Simulation summary

1. YCr2Ge2 in I4/mmm: PBEsol density of electronic states g(E) within roughly 0.2 eV on either side of the Fermi level 0.497 states/eV per atom, maximum local spin moment 2.065 μ_B
2. Cu3AsSe4 in P-43m, -3% uniaxial strain along [001]: vdW-DF-C09 volume per atom 21.6 Å^3/atom
3. Zr4N in Cmce: GAM (remark: doubtful: it includes the strain energy of another functional's geometry) E_f -0.50 eV atom⁻¹
4. monoclinic Rh-Pd compound RhPd3 in C2/m: HSE12s (remark: doubtful: it includes the strain energy of another functional's geometry) ΔE (vs. Pmmn phase) 129.1 meV per atom
5. tetragonal Na2HfTaO6 (sodium hafnium tantalum oxide) in P4/mmm: PBEsol density of electronic states g(E) within roughly 0.2 eV on either side of the Fermi level 0.529 states/eV per atom, arithmetic mean of the Voigt and Reuss shear moduli 89.87 GPa, Hill-averaged Young's modulus 230.2 GPa, c11 287.3 GPa, c12 178.4 GPa, c13 57.83 GPa
6. orthorhombic Cu2SnS2Te in Imm2: r²SCAN E_f -0.32 eV atom⁻¹
7. tetragonal Sr2NiO2Br2 in I4/mmm, ferromagnetic (101) planes stacked antiferromagnetically: rev-vdW-DF2 density of electronic states g(E) within roughly 0.4 eV on either side of the Fermi level 0.538 states/eV per atom, maximum local spin moment 0.400 μ_B, E − E(FM start) 3.90 meV per Ni atom
8. trigonal In3Ga5Se5S3 in P3m1, (0001) biaxial strain, ε = +0.75%: r²SCAN+D3(BJ) effective mass of electrons 0.16 m_e
9. CoSb2-type IrN2, [010] axis strained uniaxially by +0.5%: HSE06 unit-cell parameter a 4.814 Å, lattice parameter b 4.910 Å, unit-cell parameter c 4.854 Å, density ρ 13.40 g/cm^3, mean NN distance 1.622 Å, shortest center-to-vertex distance in the Ir coordination polyhedron 2.040 Å
10. tetragonal Sr2RuS4 (strontium ruthenium sulfide) in I4/mmm: r²SCAN volume per atom 22.8 Å^3/atom
11. Bi2CN2O2 in P-3m1: PBEsol effective mass of electrons 0.67 m_e
12. wurtzite-stannite Cu2ZnSiSe4, (010) biaxial strain, ε = +2%: HSE06 unit-cell parameter a 7.925 Å, lattice parameter b 6.723 Å, unit-cell parameter c 6.610 Å, density ρ 5.059 g/cm^3, mean NN distance 2.355 Å, shortest center-to-vertex distance in the Zn coordination polyhedron 2.459 Å; vs lab value: Cu2ZnSiSe4 (Pmn21): a = 7.83, b = 6.737, c = 6.449 Å (295 K, X-ray powder diffraction, on the paper's own axes); unstrained Cu2ZnSiSe4 (Pmn21): density = 5.25 g/cm³
13. Zn2PN3 in Cmc21: PBEsol volume per atom 10.4 Å^3/atom
14. wolframite-type ScTaO4, [010] axis strained uniaxially by -2.4%: vdW-DF-C09 reciprocal of the direction-averaged inverse hole effective mass 2.646 m_e
15. CoAu2Ni3Si6 in P4mm: M06-SX computed bandgap 0.00 eV
16. tetragonal Mo-Co-Pt compound MoCo2Pt in I4/mmm: PBEsol unit-cell parameter a 4.237 Å, unit-cell parameter c 5.612 Å, density ρ 13.48 g/cm^3, mean NN distance 2.541 Å, shortest center-to-vertex distance in the Mo coordination polyhedron 2.541 Å, maximum first-shell bond length around molybdenum 2.996 Å